Relaxed structures from a DFT study of Al on Ta's site in SrBi2Ta2O9 (Cmc21)

They can include metastable forms and reference structures, such as a clean host or a free molecule. Learned potentials proposed many of the starting structures, and made any amorphous part.

A periodic cell (AlBi16O72Sr8Ta15, charge +4), relaxed in r2SCAN with forces of up to 0.14 eV/Å left:
112
Lattice="0 0 -11.1166 0 11.1055 -5.5583 12.5713 -2.7764 0" pbc="T T T"
O 10.344 8.438 -15.554
O 1.873 8.435 -15.474
O 6.296 8.286 -15.025
O 0.052 6.795 -14.208
O 8.654 4.554 -14.086
Ta 10.555 4.247 -14.04
Ta 2.12 6.95 -14.043
O 4.019 7.28 -14.021
Sr 0.061 9.804 -14.032
Bi 4.981 3.863 -13.352
Bi 7.567 6.657 -13.387
Bi 4.966 9.411 -13.42
O 10.672 2.777 -12.789
O 10.436 8.285 -12.758
O 1.688 2.835 -12.687
O 2.048 5.569 -12.691
O 10.89 5.574 -12.659
O 1.706 8.379 -12.704
O 6.293 2.525 -12.267
O 6.214 5.407 -12.22
O 6.31 8.195 -12.194
O 8.612 1.186 -11.714
O 3.967 3.759 -11.385
Ta 2.086 9.839 -11.355
Ta 10.52 1.453 -11.3
O 8.605 6.488 -11.319
Sr 0.035 6.999 -11.283
O 12.525 7.266 -11.275
O 3.938 9.34 -11.331
Sr 0.041 1.469 -11.214
O 12.563 1.653 -11.192
Ta 2.096 4.16 -11.173
Ta 10.474 6.983 -11.232
Bi 7.518 4.276 -10.667
Bi 4.943 7.046 -10.717
Bi 7.545 -1.394 -10.495
Bi 4.835 1.45 -10.477
O 10.366 2.913 -10.021
O 10.268 8.487 -9.973
O 10.677 0.105 -9.906
O 2.251 0.159 -9.906
O 1.756 2.834 -9.857
O 2.263 5.674 -9.931
O 10.857 5.655 -9.861
O 1.661 8.427 -9.925
O 6.228 0.015 -9.454
O 6.273 2.802 -9.448
O 6.058 5.452 -9.407
O 6.325 8.283 -9.442
O 12.532 -1.55 -8.605
O 12.562 3.945 -8.624
O 8.604 4.555 -8.559
Ta 10.538 -1.357 -8.467
O 8.573 -1.041 -8.452
Sr 12.565 1.402 -8.496
Al 2.009 1.507 -8.475
O 3.926 2.023 -8.479
Ta 10.496 4.215 -8.485
Ta 1.987 7.102 -8.499
O 3.936 7.609 -8.522
Sr 0.019 9.822 -8.506
Bi 7.656 1.047 -7.864
Bi 7.608 6.576 -7.901
Bi 5.191 3.757 -7.833
Bi 5.178 9.242 -7.837
O 2.075 0.083 -7.178
O 10.464 2.733 -7.221
O 1.677 2.814 -7.152
O 2.027 5.646 -7.176
O 10.416 8.319 -7.216
O 10.88 0.006 -7.115
O 10.915 5.555 -7.117
O 1.627 8.411 -7.133
O 6.3 5.275 -6.753
O 6.272 -0.146 -6.6
O 6.369 2.544 -6.616
O 6.358 8.027 -6.643
O 3.991 3.96 -6.079
O 3.939 9.477 -6.116
O 8.651 0.891 -5.789
Ta 2.038 4.172 -5.839
O 8.64 6.422 -5.804
Sr 0.063 1.447 -5.743
Ta 10.48 1.417 -5.693
O 0.018 4.468 -5.738
Sr 0.063 7.002 -5.687
Ta 10.477 6.975 -5.708
Ta 2.056 9.868 -5.657
O 0.013 10.038 -5.67
Bi 7.559 -1.351 -5.165
Bi 5.097 1.312 -5.141
Bi 7.726 4.231 -5.049
Bi 5.038 6.853 -5.029
O 10.389 2.914 -4.45
O 2.126 0.101 -4.369
O 1.81 2.868 -4.363
O 2.21 5.63 -4.397
O 10.919 0.112 -4.331
O 10.883 5.657 -4.327
O 6.284 5.43 -3.965
O 6.672 2.376 -3.87
O 6.046 -0.227 -3.808
O 12.502 -1.55 -3.058
O 8.607 -0.61 -3.015
Ta 10.552 -1.283 -2.926
Ta 2.141 1.478 -2.931
O 3.996 1.746 -2.929
Sr 0.078 4.242 -2.948
Bi 7.336 1.013 -2.296
O 1.956 0.083 -1.596
O 10.936 0.016 -1.538
O 6.203 -0.318 -1.151

A periodic cell (AlBi16O72Sr8Ta15, charge +4), relaxed in HSE06 with forces of up to 0.20 eV/Å left:
112
Lattice="0 0 -11.1166 0 11.1055 -5.5583 12.5713 -2.7764 0" pbc="T T T"
O 1.654 8.36 -15.482
O 10.484 8.395 -15.526
O 6.329 8.276 -15.005
O 8.671 4.423 -14.133
O 0.086 6.688 -14.118
Sr 12.529 7.02 -14.064
O 3.94 7.7 -14.116
Ta 10.538 4.168 -14.041
Ta 2.043 7.025 -13.976
Bi 4.984 3.979 -13.466
Bi 7.601 6.64 -13.416
Bi 5.238 9.343 -13.432
O 10.549 2.723 -12.759
O 10.429 8.265 -12.757
O 10.914 5.527 -12.702
O 2.217 5.585 -12.728
O 1.613 8.37 -12.704
O 6.313 5.347 -12.294
O 6.368 8.109 -12.271
O 6.194 2.616 -12.239
O 3.94 9.515 -11.81
O 3.913 3.647 -11.416
Ta 2.038 9.883 -11.415
Sr 12.553 -1.375 -11.287
O 8.622 1.047 -11.332
Ta 10.457 1.386 -11.253
O 0.055 4.423 -11.316
O 8.645 6.39 -11.298
Ta 10.477 6.936 -11.255
O 0.002 10.002 -11.281
Ta 2.025 4.13 -11.201
Sr 0.023 6.968 -11.243
Bi 4.787 1.671 -10.922
Bi 7.459 4.325 -10.659
Bi 7.387 -1.292 -10.616
Bi 4.898 6.996 -10.494
O 10.486 2.844 -9.974
O 1.859 8.398 -9.991
O 10.409 8.388 -9.984
O 2.118 0.07 -9.908
O 10.863 0.053 -9.911
O 1.72 2.733 -9.943
O 2.197 5.569 -9.938
O 10.896 5.606 -9.897
O 6.245 8.324 -9.517
O 5.955 2.753 -9.405
O 5.994 5.4 -9.44
O 5.855 -0.29 -9.289
O 0.042 6.769 -8.666
O 8.613 -0.98 -8.565
Al 1.772 1.331 -8.632
O 8.643 4.548 -8.567
O 12.532 -1.516 -8.52
Ta 10.474 -1.364 -8.493
Sr 0.029 4.204 -8.51
Ta 10.488 4.211 -8.506
Ta 2.028 7.058 -8.511
O 3.966 7.306 -8.509
Sr 0.042 9.771 -8.522
O 3.461 2.416 -7.938
Bi 7.518 1.051 -7.812
Bi 5.193 3.893 -7.784
Bi 7.601 6.745 -7.787
Bi 4.927 9.442 -7.776
O 2.212 2.789 -7.348
O 1.924 0.094 -7.223
O 10.636 2.758 -7.194
O 1.987 5.616 -7.176
O 10.578 8.304 -7.21
O 1.688 8.376 -7.16
O 10.849 -0.006 -7.124
O 10.914 5.541 -7.136
O 6.305 5.364 -6.787
O 6.291 -0.263 -6.689
O 6.299 2.571 -6.674
O 6.283 8.178 -6.654
O 4.06 4.168 -6.042
O 8.645 1.135 -5.891
O 8.661 6.629 -5.883
O 0.172 4.241 -5.849
O 3.901 9.282 -5.798
Ta 10.485 1.384 -5.743
Sr 0.044 1.45 -5.732
Ta 2.148 4.307 -5.689
Ta 10.532 6.941 -5.717
Sr 0.014 6.95 -5.744
O 0.006 9.979 -5.745
Ta 2.061 9.762 -5.629
Bi 4.99 7.034 -5.076
Bi 7.513 -1.388 -4.996
Bi 5.013 1.407 -4.951
Bi 7.554 4.2 -4.993
O 2.209 0.065 -4.422
O 10.844 0.052 -4.366
O 1.942 2.829 -4.436
O 10.63 2.819 -4.433
O 10.869 5.584 -4.354
O 2.28 5.66 -4.388
O 6.289 5.59 -3.96
O 6.271 0.021 -3.937
O 6.266 2.832 -3.91
O 0.041 1.216 -3.112
Ta 10.493 -1.354 -2.935
O 8.628 -1.049 -2.944
Ta 2.094 1.421 -2.92
O 3.988 1.713 -2.904
Sr 0.003 4.163 -2.926
Bi 7.507 1.121 -2.239
O 2.084 0.005 -1.605
O 10.886 -0.007 -1.575
O 1.683 2.798 -1.63
O 6.187 -0.09 -1.059

A periodic cell (AlBi16O72Sr8Ta15, charge +3, net moment 1 μB), relaxed in HSE06 with forces of up to 0.54 eV/Å left:
112
Lattice="0 0 -11.1166 0 11.1055 -5.5583 12.5713 -2.7764 0" pbc="T T T"
O 1.654 8.352 -15.467
O 10.459 8.357 -15.518
O 6.306 8.372 -15.029
O 8.681 4.47 -14.139
O 0.087 6.681 -14.102
Sr 12.508 6.975 -14.061
O 3.934 7.728 -14.076
Ta 10.534 4.158 -14.034
Ta 2.053 7.032 -13.937
Bi 4.993 4.043 -13.506
Bi 7.64 6.636 -13.412
Bi 5.245 9.378 -13.443
O 10.538 2.714 -12.739
O 10.924 5.515 -12.684
O 2.197 5.571 -12.708
O 1.585 8.346 -12.654
O 10.479 8.264 -12.742
O 6.202 2.644 -12.374
O 6.322 5.365 -12.312
O 6.369 8.129 -12.278
O 3.919 9.56 -11.834
O 3.937 3.693 -11.431
Ta 2.03 9.86 -11.393
Sr 12.536 -1.388 -11.29
O 8.611 1.038 -11.287
O 0.061 4.374 -11.29
O 8.668 6.467 -11.34
Ta 10.443 1.369 -11.244
Ta 2.059 4.088 -11.181
Sr 0.03 6.922 -11.213
Ta 10.49 6.924 -11.244
O 0.006 9.97 -11.217
Bi 4.929 1.66 -10.959
Bi 7.452 -1.19 -10.628
Bi 7.507 4.251 -10.639
Bi 5.051 7.014 -10.57
O 2.129 0.023 -9.954
O 10.513 2.82 -9.954
O 1.881 8.379 -9.951
O 10.422 8.384 -9.971
O 10.847 0.033 -9.905
O 1.783 2.713 -9.869
O 2.176 5.548 -9.927
O 10.89 5.575 -9.885
O 6.164 2.724 -9.583
O 6.27 5.589 -9.52
O 6.268 8.428 -9.533
O 5.921 -0.175 -9.323
Al 1.711 1.194 -8.698
O 12.504 -1.567 -8.61
O 8.61 -1.023 -8.617
O 0.071 6.726 -8.607
Ta 10.456 -1.375 -8.487
Sr 12.564 1.419 -8.498
Ta 10.498 4.191 -8.485
O 8.648 4.498 -8.545
Ta 2.101 7.006 -8.514
O 4.007 7.288 -8.515
Sr 0.054 9.729 -8.503
Bi 7.398 1.197 -7.912
Bi 5.033 4.097 -7.794
Bi 7.602 6.763 -7.826
Bi 4.959 9.473 -7.821
O 3.108 2.149 -7.713
O 1.821 0.017 -7.249
O 2.045 2.691 -7.189
O 10.62 2.739 -7.179
O 2.154 5.502 -7.177
O 10.504 8.285 -7.191
O 10.858 -0.029 -7.113
O 10.915 5.52 -7.129
O 1.706 8.299 -7.133
O 6.209 2.616 -6.789
O 6.251 -0.215 -6.748
O 6.291 5.459 -6.735
O 6.293 8.212 -6.688
O 8.632 1.145 -5.855
O 8.665 6.55 -5.85
O 4.005 3.887 -5.774
O 0.167 4.306 -5.831
O 3.917 9.276 -5.817
O 0.004 9.964 -5.774
Sr 12.56 -1.359 -5.691
Ta 10.457 1.375 -5.731
Sr 0.002 6.927 -5.732
Ta 10.521 6.926 -5.708
Ta 2.07 9.708 -5.662
Ta 2.163 4.325 -5.585
Bi 7.557 4.299 -5.074
Bi 5.033 7.092 -5.126
Bi 7.541 -1.273 -5.022
Bi 4.993 1.567 -5.04
O 10.852 0.038 -4.356
O 2.184 0.085 -4.443
O 1.792 2.826 -4.371
O 10.608 2.807 -4.407
O 10.889 5.562 -4.348
O 2.293 5.698 -4.337
O 6.299 0.126 -3.969
O 6.284 2.887 -3.962
O 6.32 5.654 -3.975
O 8.626 -1.025 -2.99
O 0.005 1.171 -3.047
O 3.952 1.779 -2.959
Ta 10.49 -1.374 -2.926
Ta 2.095 1.411 -2.914
Sr 12.557 1.376 -2.892
Bi 7.5 1.182 -2.358
O 2.1 -0.053 -1.646
O 10.863 -0.023 -1.557
O 1.677 2.753 -1.577
O 6.206 -0.034 -1.114

A periodic cell (AlBi16O72Sr8Ta15, charge +2, net moment 2 μB), relaxed in HSE06 with forces of up to 0.61 eV/Å left:
112
Lattice="0 0 -11.1166 0 11.1055 -5.5583 12.5713 -2.7764 0" pbc="T T T"
O 10.413 8.406 -15.526
O 1.768 8.36 -15.441
O 6.366 8.481 -15.084
O 8.673 4.524 -14.137
O 0.01 6.731 -14.121
O 3.968 7.31 -14.065
Ta 10.56 4.179 -14.003
Ta 2.122 6.889 -14.008
Sr 0.044 9.702 -14.017
Bi 7.565 6.802 -13.516
Bi 5.009 9.464 -13.435
Bi 5.041 3.956 -13.349
O 10.543 2.7 -12.76
O 2.067 5.507 -12.689
O 10.346 8.238 -12.746
O 1.69 8.302 -12.663
O 1.707 2.742 -12.647
O 10.891 5.503 -12.639
O 6.252 2.525 -12.303
O 6.38 5.418 -12.33
O 6.28 8.166 -12.339
O 8.699 0.972 -11.452
Bi 4.977 1.005 -11.404
O 3.961 3.826 -11.396
O 3.945 9.393 -11.413
O 0.031 4.355 -11.252
O 8.666 6.418 -11.253
O 12.521 7.188 -11.287
Ta 2.105 9.769 -11.334
Sr 0.032 1.393 -11.219
Ta 10.53 1.383 -11.226
Sr 0.077 6.907 -11.226
Ta 10.567 6.948 -11.214
Ta 2.116 4.067 -11.144
Bi 7.75 4.578 -10.736
Bi 5.075 7.003 -10.714
Bi 7.648 -1.142 -10.646
O 10.487 2.858 -9.976
O 10.424 8.404 -9.976
O 10.849 0.04 -9.865
O 2.128 5.571 -9.915
O 10.926 5.589 -9.859
O 1.73 8.366 -9.893
O 2.025 0.069 -9.83
O 6.304 0.308 -9.837
O 1.794 2.729 -9.796
O 6.332 5.602 -9.553
O 6.294 8.421 -9.615
O 4.518 1.988 -8.933
O 8.6 -0.92 -8.598
O 8.687 4.592 -8.571
O 3.997 7.271 -8.574
O 12.462 -1.631 -8.517
Al 1.671 1.351 -8.452
Sr 0.034 4.173 -8.467
Ta 10.531 4.198 -8.451
O 0.049 6.713 -8.525
Ta 2.082 7.007 -8.475
Ta 10.474 -1.383 -8.438
Sr 0.079 9.742 -8.438
O 3.893 1.261 -8.229
Bi 4.987 9.337 -8.061
Bi 7.625 1.195 -7.848
Bi 7.65 6.816 -7.835
Bi 4.99 4.319 -7.651
O 10.518 2.699 -7.215
O 2.117 5.527 -7.164
O 10.494 8.268 -7.205
O 10.853 -0.057 -7.079
O 1.937 -0.007 -7.145
O 1.755 2.715 -7.124
O 10.928 5.507 -7.081
O 1.795 8.335 -7.091
O 6.21 2.705 -6.93
O 6.32 -0.101 -6.83
O 6.272 8.216 -6.804
O 6.317 5.559 -6.679
O 8.646 1.059 -5.869
O 3.984 3.962 -5.795
Ta 2.056 4.107 -5.765
O 0.022 4.387 -5.784
O 8.673 6.58 -5.848
O 3.987 9.619 -5.777
Sr 0.052 1.393 -5.673
Ta 10.525 1.4 -5.686
Ta 10.541 6.946 -5.674
Sr 0.087 6.952 -5.671
O 0 9.963 -5.724
Ta 2.111 9.791 -5.576
Bi 7.587 -1.238 -5.142
Bi 5.128 1.579 -5.13
Bi 5.105 7.167 -5.08
Bi 7.664 4.353 -5.009
O 10.483 2.85 -4.426
O 2.065 5.576 -4.37
O 2.1 0.019 -4.347
O 10.887 0.069 -4.327
O 1.782 2.8 -4.325
O 10.872 5.603 -4.314
O 6.375 0.141 -4.085
O 6.348 2.9 -4.018
O 6.387 5.752 -3.986
O 12.566 -1.606 -3.037
O 8.669 -0.946 -3.048
Ta 10.544 -1.36 -2.899
Ta 2.119 1.396 -2.902
O 3.985 1.682 -2.892
Sr 0.074 4.176 -2.876
Bi 7.69 1.181 -2.448
O 2.025 0.007 -1.555
O 10.93 -0.047 -1.538
O 6.329 -0.155 -1.409

A periodic cell (AlBi16O72Sr8Ta15, charge +1, net moment 1 μB), relaxed in HSE06 with forces of up to 0.36 eV/Å left:
112
Lattice="0 0 -11.1166 0 11.1055 -5.5583 12.5713 -2.7764 0" pbc="T T T"
O 10.457 8.405 -15.53
O 1.746 8.361 -15.443
O 6.355 8.467 -15.085
O 8.671 4.534 -14.13
O 0.001 6.721 -14.122
O 3.957 7.322 -14.085
Ta 10.547 4.183 -14.009
Ta 2.115 6.893 -14.017
Sr 0.057 9.728 -14.019
Bi 7.544 6.814 -13.545
Bi 5.027 3.931 -13.355
Bi 5 9.498 -13.435
O 10.524 2.699 -12.763
O 10.394 8.244 -12.752
O 2.065 5.513 -12.699
O 1.684 8.303 -12.663
O 1.692 2.739 -12.65
O 10.896 5.504 -12.642
O 6.216 2.517 -12.251
O 6.381 5.42 -12.344
O 6.269 8.17 -12.348
O 8.701 0.956 -11.421
O 3.947 3.839 -11.421
O 3.95 9.379 -11.408
Bi 4.926 1.026 -11.261
O 0.027 4.375 -11.273
O 8.669 6.431 -11.262
O 12.528 7.185 -11.278
Ta 2.109 9.766 -11.335
Sr 0.052 1.386 -11.202
Ta 10.532 1.384 -11.235
Ta 2.109 4.075 -11.156
Sr 0.075 6.914 -11.231
Ta 10.568 6.95 -11.222
Bi 7.747 4.583 -10.765
Bi 7.655 -1.16 -10.654
Bi 5.063 7.026 -10.709
O 10.485 2.854 -9.982
O 10.421 8.403 -9.98
O 10.888 0.043 -9.872
O 2.046 0.055 -9.865
O 2.125 5.577 -9.922
O 10.922 5.589 -9.864
O 1.722 8.363 -9.891
O 6.304 0.25 -9.797
O 1.784 2.75 -9.817
O 6.334 5.599 -9.573
O 6.297 8.417 -9.606
O 4.536 2.094 -9.029
O 8.647 -0.919 -8.605
O 8.686 4.584 -8.576
O 3.988 7.288 -8.582
O 12.527 -1.618 -8.518
Al 1.828 1.357 -8.464
Sr 0.053 4.161 -8.468
Ta 10.532 4.189 -8.457
O 0.041 6.705 -8.53
Ta 2.09 7.003 -8.481
Ta 10.531 -1.374 -8.449
Sr 0.076 9.738 -8.446
O 3.789 1.517 -8.142
Bi 5.002 9.373 -8.028
Bi 7.607 1.179 -7.853
Bi 7.629 6.777 -7.828
Bi 4.993 4.2 -7.668
O 10.506 2.698 -7.217
O 2.116 5.528 -7.162
O 10.493 8.264 -7.21
O 10.888 -0.05 -7.083
O 1.962 -0.025 -7.142
O 1.712 2.745 -7.104
O 10.922 5.505 -7.085
O 1.777 8.324 -7.097
O 6.323 -0.117 -6.817
O 6.279 2.707 -6.815
O 6.271 8.203 -6.801
O 6.319 5.513 -6.692
O 8.657 1.031 -5.888
O 3.976 3.916 -5.789
Ta 2.055 4.105 -5.768
O 0.009 4.417 -5.764
O 8.677 6.587 -5.839
O 3.982 9.557 -5.781
Sr 0.066 1.387 -5.697
Ta 10.529 1.399 -5.687
Ta 10.54 6.943 -5.68
Sr 0.08 6.953 -5.674
O 0.005 9.958 -5.749
Ta 2.107 9.777 -5.594
Bi 5.119 1.566 -5.155
Bi 7.595 -1.241 -5.121
Bi 5.09 7.159 -5.093
Bi 7.631 4.327 -5.022
O 2.107 0.022 -4.353
O 10.459 2.851 -4.428
O 2.073 5.588 -4.373
O 10.888 0.064 -4.33
O 1.754 2.807 -4.321
O 10.881 5.603 -4.317
O 6.369 0.126 -4.065
O 6.345 2.879 -3.987
O 6.371 5.742 -3.994
O 12.564 -1.619 -3.039
O 8.671 -0.953 -3.042
Ta 10.545 -1.362 -2.901
Ta 2.113 1.399 -2.909
O 3.967 1.719 -2.916
Sr 0.067 4.18 -2.883
Bi 7.634 1.175 -2.407
O 2.045 -0.002 -1.57
O 10.935 -0.05 -1.539
O 6.316 -0.162 -1.352

A periodic cell (AlBi16O72Sr8Ta15), relaxed in HSE06 with forces of up to 0.38 eV/Å left:
112
Lattice="0 0 -11.1166 0 11.1055 -5.5583 12.5713 -2.7764 0" pbc="T T T"
O 10.496 8.37 -15.528
O 1.698 8.346 -15.428
O 6.28 8.476 -15.119
O 8.681 4.493 -14.18
O 0.019 6.696 -14.087
O 3.93 7.323 -14.102
Ta 10.529 4.159 -14.024
Sr 12.568 6.945 -14.008
Ta 2.083 6.951 -13.954
Bi 4.995 4.012 -13.484
Bi 5.014 9.506 -13.462
Bi 7.548 6.752 -13.445
O 10.5 2.686 -12.755
O 10.431 8.224 -12.759
O 1.653 2.731 -12.664
O 2.095 5.489 -12.713
O 10.892 5.484 -12.652
O 1.655 8.277 -12.632
O 6.237 2.622 -12.363
O 6.32 5.39 -12.349
O 6.27 8.19 -12.346
O 8.653 0.998 -11.351
O 3.928 3.75 -11.424
O 3.912 9.345 -11.401
O 0.016 4.38 -11.288
O 8.647 6.472 -11.327
O 12.529 7.172 -11.268
Ta 2.07 9.781 -11.315
Sr 0.002 1.367 -11.236
Ta 10.487 1.364 -11.239
Ta 2.077 4.071 -11.174
Sr 0.025 6.908 -11.209
Ta 10.494 6.919 -11.231
Bi 5.087 1.58 -10.892
Bi 7.559 -1.178 -10.666
Bi 7.525 4.386 -10.65
Bi 5.002 7.163 -10.67
O 10.484 2.826 -9.964
O 10.426 8.382 -9.972
O 2.115 0.03 -9.897
O 10.883 0.023 -9.877
O 1.73 2.718 -9.884
O 2.122 5.548 -9.915
O 10.885 5.571 -9.86
O 1.692 8.349 -9.888
O 6.305 0.183 -9.598
O 6.253 8.497 -9.576
O 6.142 2.876 -9.542
O 6.291 5.707 -9.546
O 8.646 -1.018 -8.626
Al 1.812 1.249 -8.569
O 8.656 4.521 -8.554
O 3.943 7.355 -8.583
O 12.551 -1.606 -8.51
Ta 10.487 -1.397 -8.468
Sr 0.059 4.137 -8.48
Ta 10.501 4.162 -8.464
O 0.022 6.668 -8.538
Ta 2.081 6.996 -8.477
Sr 0.039 9.724 -8.462
Bi 7.47 1.248 -7.971
Bi 4.968 4.068 -7.864
Bi 7.538 6.771 -7.89
Bi 4.987 9.527 -7.898
O 3.245 2.135 -7.757
O 1.943 -0.098 -7.196
O 1.986 2.682 -7.175
O 10.527 2.692 -7.182
O 2.165 5.519 -7.153
O 10.485 8.255 -7.201
O 10.843 -0.077 -7.086
O 10.915 5.492 -7.094
O 1.699 8.288 -7.092
O 6.294 -0.113 -6.81
O 6.179 2.63 -6.825
O 6.298 5.446 -6.767
O 6.259 8.212 -6.793
O 0.117 4.257 -5.904
O 8.665 6.554 -5.81
O 3.931 9.348 -5.799
O 0.014 9.957 -5.756
O 8.656 1.056 -5.749
Ta 10.479 1.349 -5.706
Sr 0.062 1.388 -5.706
O 3.986 3.866 -5.722
Sr 0.03 6.912 -5.685
Ta 10.511 6.915 -5.697
Ta 2.126 4.225 -5.642
Ta 2.088 9.736 -5.621
Bi 7.522 -1.178 -5.142
Bi 4.994 1.629 -5.144
Bi 7.556 4.362 -5.105
Bi 5.04 7.153 -5.119
O 2.104 0.052 -4.386
O 10.615 2.799 -4.42
O 2.079 5.61 -4.364
O 10.924 0.028 -4.331
O 1.736 2.808 -4.329
O 10.901 5.573 -4.33
O 6.309 0.164 -4.021
O 6.269 2.922 -4
O 6.333 5.712 -3.996
O 12.568 -1.641 -3.011
O 8.658 -0.967 -3.029
O 3.928 1.787 -2.963
Ta 10.506 -1.38 -2.92
Ta 2.092 1.4 -2.895
Sr 0.015 4.168 -2.871
Bi 7.544 1.18 -2.418
O 2.094 -0.051 -1.603
O 10.892 -0.056 -1.536
O 6.257 -0.061 -1.216

A periodic cell (AlBi16O72Sr8Ta15, charge -2), relaxed in HSE06 with forces of up to 0.10 eV/Å left:
112
Lattice="0 0 -11.1166 0 11.1055 -5.5583 12.5713 -2.7764 0" pbc="T T T"
O 10.474 8.399 -15.535
O 1.688 8.359 -15.439
O 6.263 8.453 -15.125
O 8.667 4.564 -14.13
O 0.001 6.689 -14.097
O 3.924 7.315 -14.127
Ta 10.505 4.192 -14.027
Ta 2.088 6.909 -14.031
Sr 0.054 9.776 -14.017
Bi 7.539 6.724 -13.458
Bi 5.02 9.515 -13.461
Bi 4.999 3.928 -13.444
O 10.475 2.704 -12.763
O 10.472 8.254 -12.758
O 1.675 2.756 -12.662
O 2.091 5.52 -12.698
O 1.685 8.312 -12.675
O 10.912 5.506 -12.647
O 6.262 2.648 -12.343
O 6.301 5.393 -12.34
O 6.256 8.171 -12.344
O 8.663 6.534 -11.374
O 3.927 9.356 -11.374
O 8.657 1.008 -11.345
O 3.918 3.76 -11.338
O -0.001 4.418 -11.315
O 12.562 7.185 -11.308
Ta 2.087 9.784 -11.343
Sr 0.041 1.384 -11.184
Ta 10.501 1.388 -11.249
Ta 2.068 4.114 -11.179
Sr 0.049 6.947 -11.234
Ta 10.496 6.93 -11.245
Bi 7.536 -1.188 -10.662
Bi 7.463 4.303 -10.7
Bi 5.011 7.143 -10.677
Bi 4.825 1.549 -10.488
O 10.472 2.851 -9.978
O 10.468 8.394 -9.976
O 2.087 0.062 -9.882
O 10.897 0.058 -9.878
O 1.699 2.793 -9.867
O 2.09 5.586 -9.92
O 10.891 5.598 -9.866
O 1.696 8.361 -9.893
O 6.298 5.699 -9.588
O 6.249 8.478 -9.562
O 6.277 0.118 -9.528
O 6.192 2.899 -9.546
O 8.679 -0.962 -8.578
O 3.86 1.805 -8.559
O 8.655 4.548 -8.553
O 3.934 7.321 -8.577
O 12.564 -1.598 -8.525
Ta 10.544 -1.372 -8.464
Al 2.012 1.432 -8.467
Sr 0.042 4.157 -8.454
Ta 10.495 4.179 -8.466
O -0.001 6.696 -8.538
Ta 2.08 7.014 -8.471
Sr 0.044 9.73 -8.467
Bi 7.543 1.161 -7.898
Bi 4.894 3.842 -7.9
Bi 7.512 6.691 -7.905
Bi 5.026 9.526 -7.876
O 10.468 2.701 -7.2
O 10.484 8.252 -7.202
O 2.053 0.009 -7.147
O 10.886 -0.041 -7.08
O 1.698 2.768 -7.118
O 2.094 5.538 -7.145
O 10.911 5.503 -7.089
O 1.704 8.324 -7.102
O 6.32 -0.168 -6.773
O 6.225 2.6 -6.778
O 6.292 5.386 -6.765
O 6.238 8.159 -6.779
O 8.654 1 -5.798
O 12.558 1.642 -5.766
O 3.922 3.756 -5.766
Ta 2.064 4.096 -5.761
O 8.672 6.536 -5.796
O 3.93 9.378 -5.772
O 0.009 9.977 -5.752
Sr 0.052 1.378 -5.74
Ta 10.498 1.385 -5.683
Sr 0.053 6.936 -5.682
Ta 10.504 6.932 -5.692
Ta 2.091 9.778 -5.603
Bi 7.5 4.341 -5.156
Bi 7.548 -1.2 -5.098
Bi 5.016 1.553 -5.13
Bi 5.027 7.114 -5.13
O 2.091 0.032 -4.354
O 10.475 2.85 -4.415
O 2.075 5.582 -4.375
O 10.904 0.048 -4.313
O 1.667 2.801 -4.324
O 10.914 5.603 -4.313
O 6.313 0.145 -3.999
O 6.237 2.908 -4.019
O 6.31 5.691 -4.011
O 8.673 -1.009 -3.03
O 0.001 1.136 -2.988
O 3.914 1.772 -3.013
Ta 10.509 -1.375 -2.909
Ta 2.069 1.401 -2.909
Sr 0.029 4.183 -2.901
Bi 7.519 1.22 -2.308
O 2.089 -0.013 -1.574
O 10.902 -0.05 -1.528
O 6.347 -0.191 -1.242
